Computed values

Q: What does PBEsol give for monoclinic ordered TiAsTe₀.₂₅Se₀.₇₅ (#5) (remark: doubtful: it relaxed to a cell whose proportions differ from the given one's by over 8%)?
A: The V/N is 17.9 Å3/atom.

Task: estimate the r2SCAN result for PbTiO3 (C2/m).
Answer: V/N 14.0 Å3/atom
Measurements on PbTiO3 (P4mm) find a volume of 12.68 Å³/atom (298 K, diffraction).

Q: What does MACE-MPA-0 (machine-learned potential) give for monoclinic CaIn₂O₄ (#11)?
A: The V/N is 14.8 Å3/atom.

Task: estimate the SevenNet-l3i5+D3(BJ) (machine-learned potential) result for Ca2Al2Se5 (P-3m1).
Answer: V/N 25.5 Å3/atom

Task: estimate the SevenNet-l3i5 (machine-learned potential) result for hexagonal Mg₃Ir₂RhIn₃ (#189).
Answer: V/N 17.8 Å3/atom

Task: estimate the HSE06+D3 result for 1T-SnS₂ (-1.6% (10-10) biaxial strain).
Answer: V/N 22.7 Å3/atom

Q: What does PBEsol give for rhombohedral ordered SrS₀.₅Se₀.₅ (#160)?
A: The V/N is 28.4 Å3/atom.

Q: What does PBEsol give for orthorhombic LaZr₃ (#25)?
A: The V/N is 24.6 Å3/atom.

Q: What does HSE06 give for rhombohedral Na₂TiTeO₆ (#146) (-2.4% (0001) biaxial strain)?
A: The V/N is 12.0 Å3/atom.

Task: estimate the PET-OMAD-S (machine-learned potential) result for rhombohedral Al₇P₂As₄Sb (#160).
Answer: V/N 22.9 Å3/atom

Task: estimate the Stillinger-Weber (force field) result for tetragonal ordered Hg₀.₅Zn₀.₅Te (#115) (-3% (001) biaxial strain).
Answer: V/N 30.1 Å3/atom

Task: estimate the r2SCAN result for tetragonal CsIn₄Cl₅ (#87).
Answer: V/N 35.2 Å3/atom

Q: What does HSE06 give for VMoN (P4/nmm)?
A: The V/N is 10.8 Å3/atom.

Task: estimate the optPBE-vdW result for orthorhombic TiTaNi₂Al₄ (#25) (-3% strain applied along the [001] axis).
Answer: V/N 14.6 Å3/atom

Q: What does r2SCAN give for Cs2VI3F (Immm)?
A: The V/N is 37.2 Å3/atom.

Q: What does r2SCAN+D3(BJ)-ATM give for 4Hb-TaS₂ (-1% (0001) biaxial strain)?
A: The V/N is 19.1 Å3/atom.
Measurements on unstrained TaS2 (Fmm2) find a volume of 35.06 Å³/atom (diffraction).

Q: What does HSE06 give for trigonal ordered Sn₀.₅Ge₀.₅ (#164)?
A: The V/N is 29.0 Å3/atom.

Q: What does HSE06 give for hexagonal TaNi₂ (#191)?
A: The V/N is 12.8 Å3/atom.
Experiment gives TaNi2 (I4/mmm) a volume of 13.11 Å³/atom (diffraction).

Q: What does PBEsol give for monoclinic ZrNbVN₃ (#8)?
A: The V/N is 10.4 Å3/atom.

Q: What does rev-vdW-DF2 give for tetragonal BaMgAsF (#129)?
A: The V/N is 23.7 Å3/atom.

Q: What does PBEsol+U give for Cu2InGaO4 (C2/m)?
A: The V/N is 12.4 Å3/atom.

Q: What does MACE-MPA-0 (machine-learned potential) give for cubic Ca₆HfO₈ (#225)?
A: The V/N is 14.8 Å3/atom.

Task: estimate the HSE06 result for V2Sn (I4/mmm) (at 3 GPa).
Answer: V/N 15.2 Å3/atom

Q: What does r2SCAN give for rhombohedral KNbO₃ (#160) (+3% strain applied along the [11-20] axis)?
A: The V/N is 13.2 Å3/atom.
Experiment gives unstrained KNbO3 (P4mm) a volume of 12.98 Å³/atom (diffraction).